DFT results

With PW91, we obtain for the (110) surface of B2 ScAg (Pm$\bar{3}$m, cubic) (9.6 Å film) (remark: doubtful: it includes the strain energy of another functional's geometry) a surface energy of 1.12 J/m2.
With r2SCAN, we obtain for the (110) surface of Mo$_{5}$As$_{4}$ (I4/m, tetragonal) (13.5 Å film) a density of states within about 0.2 eV of the Fermi level of 0.510 states/eV per atom.
Calculations on the (010) surface of aluminum niobate (AlNbO$_{4}$) (Pbcn, orthorhombic) (5.6 Å film) with HSE06 yield a calculated band gap of 5.48 eV.
In the lab, SiO2 (P3221) shows a volume of 12.55 Å³/atom (diffraction). With non-SCC DFTB (tight binding), we obtain for low quartz (silica) a volume of 12.3 Å³/atom.
Calculations on the (11-20) surface of CuPt-ordered GaAlAs2 (R3m) (10.1 Å film) with HSE06@PBE yield an ionization energy of 5.50 eV.
With PBEsol, we obtain for the neutral germanium self-interstitial (Ge$_{i}$) in R8 germanium (R$\bar{3}$, rhombohedral) (32-atom cell) a largest shift of a host atom of 1.072 Å.
With PBEsol, we obtain for neutral antisite lithium on the phosphorus sublattice (Li$_{P}$) in Li$_{4}$BaP$_{2}$ (I4$_{1}$/amd, tetragonal) (28-atom cell, from the pure elements) a formation energy of 3.93 eV.
When MgTe (F-43m) is measured, the band gap is 3.6 eV. With LDA, we obtain for zinc-blende magnesium telluride a calculated band gap of 2.14 eV.
Calculations on Li6MnCl8 (Fm-3m) with PBE (remark: doubtful) yield a mean electron effective mass of 5.01 m_e.
With PBEsol, we obtain for a nanosheet of MoSeTe (P$\bar{3}$m1, trigonal) (1 layer) a mean electron effective mass of 0.58 m_e.
Calculations on a sheet of B2PN with PBEsol (remark: doubtful: the cell and its end members may not have kept one structure) yield an energy of mixing from BN and BP as such sheets of 401.8 meV/atom.
With PBEsol, we obtain for the (11$\bar{2}$0) surface of Y$_{3}$Si$_{2}$I (P$\bar{3}$m1, trigonal) (4.1 Å film) an electron affinity of 3.36 eV.
Calculations on tungsten-site chromium (Cr$_{W}$) in HfWN$_{2}$ (P$\bar{6}$m2, hexagonal) (1 in 9) with PBEsol yield a density of states within about 0.4 eV of the Fermi level of 0.239 states/eV per atom, a spin polarisation near the Fermi level of 20.34 %, a net spin moment of the cell of 0.778 μB and a largest spin moment on one atom of 0.632 μB.
With optB88-vdW, we obtain for the (110) surface of B2 PtAl (19.7 Å film) (remark: doubtful: it includes the strain energy of another functional's geometry) a surface energy of 1.09 J/m2.
With MACE-MPA-0 (machine-learned potential), we obtain for a neutral vacancy on the oxygen sublattice (V$_{O}$) (site 4 of 7) in K$_{3}$B$_{2}$Ta$_{2}$NbO$_{12}$ (Amm2, orthorhombic) (40-atom cell, from the pure elements) a formation energy of 5.02 eV.
With PBE, we obtain for AuBe (P213) a density of states within about 0.4 eV of the Fermi level of 0.227 states/eV per atom.